Simulation summary

K2CuPu3O12 in C2/m
functional: DFT (r2SCAN)
volume: 16.3 Å3/atom

AcScMgGe2 in I-4m2
functional: DFT (r2SCAN)
theoretical bandgap: 0.00 eV

NaH6TeO6F in R3
functional: r2SCAN+rVV10
hole effective mass in the ab plane: 24 mₑ
hole effective mass along c: 5.8 mₑ

SrLaRh2In4 in Amm2
functional: DFT (r2SCAN)
avg. Bader vol. (Sr): 18.8 Å3
avg. Bader vol. (La): 23.6 Å3
avg. Bader vol. (Rh): 23.7 Å3
avg. Bader vol. (In): 24.5 Å3

HfTiFe2 in Fm-3m
functional: DFT (r2SCAN)
average net Bader charge per Hf atom: 1.32 e
average net Bader charge per Ti atom: 1.32 e
average net Bader charge per Fe atom: -1.32 e

CsCeTeS in P-6m2
functional: r2SCAN+rVV10
ΔE_hull: 27 meV per atom
atomization energy per atom: 4.55 eV per atom
crystallographic density D_x: 4.96 g/cc
formation energy per atom including spin-orbit coupling: -1.874 eV per atom

Sc3In in Pm-3m
functional: DFT (r2SCAN)
zz component of the Sc electric-field-gradient tensor in its principal axis system: -1.55 ×10²¹ V/m²
electric field gradient asymmetry η at the scandium nucleus: 0.00
magnitude of e²qQ/h at the Sc site: 8.26 MHz
highest-frequency Sc NQR line: 1.77 MHz
zz component of the In electric-field-gradient tensor in its principal axis system: 0.00 ×10²¹ V/m²

Hf3PtAl3Ge2 in P-62m
functional: DFT (r2SCAN)
average net Bader charge per Hf atom: 1.42 e
average net Bader charge per Pt atom: -4.02 e
average net Bader charge per Al atom: 1.54 e
average net Bader charge per Ge atom: -2.42 e

Rb3AuTe2 in R-3c
functional: r2SCAN+rVV10
ΔE_hull: 0.0 meV per atom
atomization energy per atom: 2.87 eV per atom
crystallographic density D_x: 4.36 g/cc
formation energy per atom including spin-orbit coupling: -0.971 eV per atom

orthorhombic perovskite SrPbO3
functional: r2SCAN + SOC
r2SCAN E_g w/ SOC: 0.99 eV
lab value: band gap = 1.76 eV (optical)

Y8C3OSe3 in R-3m
functional: DFT (r2SCAN)
occupation n_4p per Se atom: 4.6
mean energy of the filled selenium 4p states measured from the Fermi level: -4.41 eV

TaV2W2 in R-3m
functional: DFT (r2SCAN)
real part of the dielectric function at 633 nm: -1.2
imaginary relative permittivity (2nk) at 633 nm: 26

Zr6MnIr5 in Cmmm
functional: DFT (r2SCAN)
avg. Bader vol. (Zr): 13.1 Å3
avg. Bader vol. (Mn): 16.0 Å3
avg. Bader vol. (Ir): 23.8 Å3

MgGa4S7 in Pmn21
functional: DFT (r2SCAN)
shortest Ga–S distance: 2.26 Å
shortest Mg–S distance: 2.44 Å

Ti5MnIr6 in P2/m
functional: DFT (r2SCAN)
volume: 14.7 Å3/atom

Ba2MnTiO6 in Fm-3m
functional: r2SCAN+U
modulus of rigidity: 119 GPa
Young's modulus of elasticity: 291 GPa
Poisson's ratio: 0.22
crystallographic density D_x: 6.38 g/cc
modulus of hydrostatic compression: 176 GPa
universal anisotropy factor A_U: 0.17

KAmSiSe4 in P21
functional: r2SCAN+rVV10
atomization energy per atom: 4.03 eV per atom
crystallographic density D_x: 5.27 g/cc
formation energy per atom including spin-orbit coupling: -1.295 eV per atom

K2Ni3Se4 in Fddd
functional: DFT (r2SCAN)
zz component of the K electric-field-gradient tensor in its principal axis system: -0.94 ×10²¹ V/m²
electric field gradient asymmetry η at the potassium nucleus: 0.97
magnitude of e²qQ/h at the K site: 1.37 MHz
highest-frequency K NQR line: 0.785 MHz
zz component of the Se electric-field-gradient tensor in its principal axis system: -3.15 ×10²¹ V/m²
electric field gradient asymmetry η at the selenium nucleus: 0.81

HfPd5Ag2 in I4/mmm
functional: DFT (r2SCAN)
plasma energy: 3.32 eV
rms electron group velocity at E_F: 4.53 ×10⁵ m/s
ρ_0 × λ: 26.1 ×10⁻¹⁶ Ω m²
minimum unscreened plasma frequency: 3.08 eV
plasma frequency along the direction where it is highest: 3.74 eV
ρ_0λ along the best axis: 24.0 ×10⁻¹⁶ Ω m²

Cu2GeTe2Se in Cmc21
functional: hybrid DFT (HSE06)
theoretical E_g^dir: 0.59 eV
theoretical E_g (with SOC): 0.27 eV
theoretical spin-orbit-corrected direct band-gap energy: 0.44 eV

Ti2NbP in Pnma
functional: DFT (r2SCAN)
DOS at the Fermi level: 0.58 per eV per atom

K3Ca2TaO6 in C2/m
functional: DFT (r2SCAN)
E_f: -2.72 eV per atom

Pb2MgSnCl8 in P2/m
functional: r2SCAN+rVV10
occupation n_3p per Cl atom: 5.5
mean energy of the filled chlorine 3p states measured from the valence band edge: -2.58 eV

Rb3KNp2Se6 in C2/m
functional: r2SCAN+rVV10
net magnetization: 0.00 Bohr magnetons per atom

Ga2S3 in P6122
functional: DFT (r2SCAN)
C11: 83.7 GPa
C12: 28.7 GPa
C13: 19.8 GPa
C33: 58.5 GPa
C44: 23.4 GPa

SrCuPS4 in I-4
functional: hybrid DFT (HSE06)
theoretical bandgap: 3.15 eV

Ca3Ag2Sn4 in C2/m
functional: DFT (r2SCAN)
volume: 26.5 Å3/atom

Rb3Mn4F12 in Im-3m
functional: r2SCAN+U
ε″ (interband, 3 eV): 0.00
ε″ (interband, 5 eV): 0.00

Ba2Ga3Al4Si in P-4m2
functional: DFT (r2SCAN)
zz component of the Ba electric-field-gradient tensor in its principal axis system: 3.11 ×10²¹ V/m²
electric field gradient asymmetry η at the barium nucleus: 0.47
magnitude of e²qQ/h at the Ba site: 17.8 MHz
highest-frequency Ba NQR line: 9.20 MHz
zz component of the Si electric-field-gradient tensor in its principal axis system: -3.98 ×10²¹ V/m²
electric field gradient asymmetry η at the silicon nucleus: 0.00

Cu2MgO4 in Pbcm
functional: DFT (r2SCAN)
E_f: -1.28 eV per atom

K2LiZnF6 in Fm-3m
functional: DFT (r2SCAN)
wavelength of the reflectance dip: 650 nm
minimum reflectance of the dip: 0.0 %

Zr2TaZn in Pmmm
functional: DFT (r2SCAN)
occupation n_4d per Zr atom: 3.3
mean energy of the filled zirconium 4d states measured from the Fermi level: -1.57 eV
occupation n_5d per Ta atom: 4.0
mean energy of the filled tantalum 5d states measured from the Fermi level: -1.44 eV
occupation n_3d per Zn atom: 9.9
mean energy of the filled zinc 3d states measured from the Fermi level: -7.14 eV